Simulation summary

TPSS gives monoclinic O10SbTa3 (Pm, #6) (remark: doubtful: it includes the strain energy of another functional's geometry) a ΔH_f of -2.4 eV per atom.
PBEsol0 gives orthorhombic O8Ti3Zr (Cmmm, #65) a calculated minimum direct band gap of 4.222 eV.
r2SCAN predicts that tetragonal HfO4Si (I41md, #109) has a calculated minimum direct band gap of 3.948 eV.
PBE predicts that cubic perovskite Br3CsSn (uniaxial [110] strain of +2%, laterally clamped) has an electron band mass of 0.16 m_0.
In experiments on unstrained BeO (bromellite, P63mc), the highest zone-centre phonon is 1097 cm⁻¹ (Raman). PBE predicts that wurtzite BeO (P63mc, #186) (+3.6% (0001) biaxial strain) (remark: without LO-TO splitting) has a top zone-centre optical mode of 822 cm⁻¹.
PBEsol predicts that KMgSb (P4/nmm) (on the lattice of KMgBi) has a Hill-averaged shear modulus G_H of 13.69 GPa, an isotropic Young's modulus in the Voigt–Reuss–Hill (VRH) scheme of 32.71 GPa, a c11 of 47.97 GPa, a c12 of 3.63 GPa and a c13 of 9.26 GPa.
SevenNet-l3i5 (machine-learned potential) gives trigonal AgCu2Sn2 (P3m1, #156) a frequency of the lowest Γ-point optical mode (negative values denote imaginary frequencies) of 53.64 cm⁻¹.
PBE+D3(BJ) predicts that rhombohedral Bi2Se3 (R-3m, #166) (+3% (0001) biaxial strain) has a strain energy of 12.26 meV/atom and an average in-plane stress (tensile positive) of 2.268 GPa.
Experiment gives unstrained Cs3AlF6 (Fm-3m) a volume of 20.26 Å³/atom (diffraction). PET-MAD-S 1.6 (machine-learned potential) predicts that cubic Cs3AlF6 (Fm-3m) (+1% uniaxial strain along [110]) has an average volume per atom of 20 Å^3/atom.
HSE06@PBE gives rhombohedral H2O6TeZr (R-3, #148) (under 16 GPa) a calculated minimum direct band gap of 5.598 eV.
PET-OMat-S (machine-learned potential) predicts that tetragonal NbO6Sr2Ti (P4/mmm, #123) (+1.5% (001) biaxial strain) has a strain energy of 6.243 meV/atom and an average in-plane stress (tensile positive) of 4.981 GPa.
PBEsol gives trigonal N3NbTiZr (P3m1, #156) an a-axis length of 3.096 Å, a c lattice constant of 7.582 Å, a crystal density of 7.228 g/cm³ and a mean nearest-neighbor separation of 2.170 Å.